First-principles data

GW (G0W0 from r2SCAN) gives C₅RuSe₅ [No. 15] a calculated smallest direct gap of 2.305 eV.
HSE gives the strontium scandium silver telluride SrScAgTe₃ [No. 11] a calculated smallest direct gap of 1.145 eV.
GW (G0W0 from r2SCAN) predicts that the strontium lanthanum tin oxide SrLa₂SnO₆ [No. 146] (+2% biaxial strain in the (0001) plane) has a calculated smallest direct gap of 5.411 eV.
HSE gives K₅HF₄ [No. 166] a calculated smallest direct gap of 5.803 eV.
r2SCANh predicts that TiPt₂Se₅Te [No. 8] (on the lattice of ZrPt2Se5Te) has a calculated smallest direct gap of 0.868 eV.
HSE06@PBE predicts that the strontium tantalum oxide Sr₃Ta₂O₈ [No. 166] (+2% uniaxial strain along [1-100]) (remark: doubtful: the cells may differ in a second way, such as a distortion that only some of them made, so their differences needn't come from the stated change) has a calculated smallest direct gap of 5.803 eV.
evGW0@PBEsol predicts that La6WO12 [R-3] has a calculated smallest direct gap of 5.305 eV.
HSE predicts that the scandium yttrium aluminum nitride Sc₂YAlN₄ [No. 99] (on the lattice of Sc2InAlN4) has a calculated smallest direct gap of 0.902 eV.
Measurements on SnO (P4/nmm) find a smallest direct gap of 2.27 eV. WC gives SnO [Pca21] a calculated smallest direct gap of 2.048 eV.
GW (G0W0 from r2SCAN) predicts that the gallium aluminum arsenide GaAlAs₂ [No. 156] has a calculated smallest direct gap of 1.819 eV.
In experiments on CdP2 (P43212) at ambient pressure, the band gap is 2.02 eV (single crystal, 293 K). vdW-DF-cx gives cadmium diphosphide [No. 33] (at 4 GPa) a calculated smallest direct gap of 1.846 eV.
HSE06+D3(BJ) gives C₈H₄I₂O₂ [No. 15] a calculated smallest direct gap of 4.374 eV.
DFT-LDA gives C₁₂H₈N₂O₄ [No. 2] (at 2 GPa) a calculated smallest direct gap of 2.083 eV.
MVS gives magnesium orthostannate [No. 12] (+0.75% uniaxial strain along [100]) a calculated smallest direct gap of 3.855 eV.
HSE predicts that Zn₈SeTe₇ [No. 25] has a calculated smallest direct gap of 1.949 eV.
RS-DDH gives the calcium tin chloride CaSnCl₄ [No. 12] (+2.4% biaxial strain in the (100) plane) a calculated smallest direct gap of 4.769 eV.
HSE06+D3 gives ScSiS₃ [No. 148] a calculated smallest direct gap of 2.188 eV.
DD-PBE0 predicts that rhombohedral Ba₂BiSbO₆ has a calculated smallest direct gap of 4.182 eV.
DFT-LDA gives C₈H₆S₂ [No. 14] (+1.5% uniaxial strain along [001], other dimensions held) a calculated smallest direct gap of 2.773 eV.
As measured, Cu2ZnSnSe4 (tetragonal, I-4) has a band gap of 1.0 eV. HSE predicts that stannite copper zinc tin selenide has a calculated smallest direct gap of 0.631 eV.
SCAN gives M-type lutetium orthotantalate a calculated smallest direct gap of 4.660 eV.
r²SCAN gives the magnesium lead tin selenide MgPb₂Sn₂Se₅ [No. 160] a calculated smallest direct gap of 0.315 eV.
HSE gives the cesium copper iodide Cs₃Cu₂I [No. 123] (on the lattice of Cs3Au2I) a calculated smallest direct gap of 1.470 eV.
rev-vdW-DF2 predicts that Lu₂GeBr₂ [No. 164] (remark: doubtful: the gap is so narrow that the bands may be crossed or inverted) has a calculated smallest direct gap of 0.506 eV.